At the hybrid DFT (HSE06) level, Sc$_2$FeZn$_4$Ge$_2$ (scandium iron zinc germanide) (I4/mmm, no. 139) (alternating spin-up and spin-down (001) planes) shows a calculated bandgap energy of 0.00 eV.
According to r2SCAN+D3(BJ), hcp argon has a calculated bandgap energy of 9.58 eV. In the lab, Ar (Fm-3m) shows an optical gap of 12.06 eV (n=1 exciton in vacuum-ultraviolet absorption).
At the GW (G0W0 from HSE06) level, LiIn$_5$S$_4$Se$_4$ (P-42m, no. 111) (ε_[110] = -2%, uniaxial) shows a calculated bandgap energy of 2.45 eV.
According to hybrid DFT (HSE06), Cd$_2$SnSe$_3$S (Cm, no. 8) (ε_[001] = +2.4%, uniaxial) has a calculated bandgap energy of 2.17 eV.
At the DFT (PBEsol) level, Rb$_2$CaH$_4$ (rubidium calcium hydride) (I4/mmm, no. 139) shows a V/N of 20.5 Å3/atom. As measured, it has a volume of 21.57 Å³/atom (diffraction).
At the optPBE-vdW level, intermetallic FeNiAg$_2$ (P4mm, no. 99) shows a net magnetization of 0.86 μB per atom.
At the hybrid DFT (HSE06) level, ordered Sb$_2$S$_{0.5}$Se$_{2.5}$ (C2/m, no. 12) (biaxially strained by -1.2% in the (001) plane) shows a near-Fermi-level density of states (DOS, window half-width ≈ 0.2 eV) of 0.058 states/eV per atom.
According to rVV10, intermetallic ZnNi$_5$ (Cmmm, no. 65) has a lowest zone-center optical phonon frequency (negative if imaginary) of 160.8 cm⁻¹.
At the DFT (r2SCAN) level, intermetallic CoAgAu$_5$ (R3m, no. 160) (alternating spin-up and spin-down (11-20) planes) shows a net magnetization of 0.00 μB per atom.
According to DFT-LDA, ordered Hf$_{0.5}$Zr$_{0.5}$Sb$_{0.5}$As$_{0.5}$ (P-3m1, no. 164) (remark: doubtful: it includes the strain energy of another functional's geometry) has a ΔE$_f$ of -0.96 eV atom⁻¹.
At the hybrid DFT (HSE06) level, hexagonal molybdenum ditelluride shows a calculated minimum direct band gap of 1.397 eV and a hole conductivity effective mass (directional harmonic mean) of 1.194 m_0. Experimentally, it has a smallest direct gap of 1.06 eV (spectroscopic ellipsometry).
At the hybrid DFT (HSE06) level, α-TiAu (ε_[001] = -1.6%, uniaxial) shows a calculated bandgap energy of 0.00 eV.
At the DFT (r2SCAN) level, AgI$_3$ (silver iodide) (R-3m, no. 166) (at 6 gigapascals) shows a calculated bandgap energy of 0.00 eV.
At the MACE-MPA-0+D3(BJ) (machine-learned potential) level, C6H2B2Cl2O4 (P-1) (at 6 GPa) shows a V/N of 11.0 Å3/atom. In experiments on C6H2B2Cl2O4 (P-1) at ambient pressure, the volume is 13.04 Å³/atom (100 K, diffraction).
At the HISS level, intermetallic Cr$_3$Pd (Pm-3n, no. 223) shows a near-Fermi-level density of states (DOS, window half-width ≈ 0.2 eV) of 0.629 states/eV per atom.
According to DFT-LDA, CoWP$_2$ (cobalt tungsten phosphide) (P6$_3$/mmc, no. 194) has a ΔE$_f$ of -0.67 eV atom⁻¹.
At the GW (G0W0 from r2SCAN) level, Ag$_2$Bi$_2$O$_2$SSe (P4mm, no. 99) shows a calculated bandgap energy of 1.05 eV.
At the PET-OMat-S (machine-learned potential) level, bismuth oxyselenide (I4/mmm, no. 139) (ε_[100] = -0.8%, uniaxial) shows a V/N of 19.0 Å3/atom. Experimentally, unstrained Bi2O2Se (I4/mmm) has a volume of 18.49 Å³/atom (diffraction).
According to rVV10, C$_5$H$_4$F$_2$OS$_2$ (C2/c, no. 15) (+1.5% equibiaxial strain in (100), other strain components zero) (remark: doubtful) has a hole conductivity effective mass (directional harmonic mean) of 3.329 m_0.
According to DFT-LDA, bismuth telluride (P-3m1, no. 164) has a calculated bandgap energy of 0.58 eV. When Bi2Te3 (R-3m) is measured, the band gap is 0.15 eV (0 K).
According to DFT (PBEsol), O'3-sodium nickel oxide has a net magnetization of 0.25 μB per atom.
According to DFT (r2SCAN), Sr2HfPtO6 (C2/m) (at 20 GPa) (remark: doubtful) has a hole conductivity effective mass (directional harmonic mean) of 2.979 m_0.
According to DFT (r2SCAN), intermetallic Sc$_3$CoZn$_2$ (P4/mmm, no. 123) has a V/N of 17.6 Å3/atom.
At the DFT-LDA level, CsMg$_2$Zn$_2$As$_3$ (cesium magnesium zinc arsenide) (Pmmm, no. 47) (remark: doubtful: it includes the strain energy of another functional's geometry) shows a ΔE$_f$ of -0.49 eV atom⁻¹.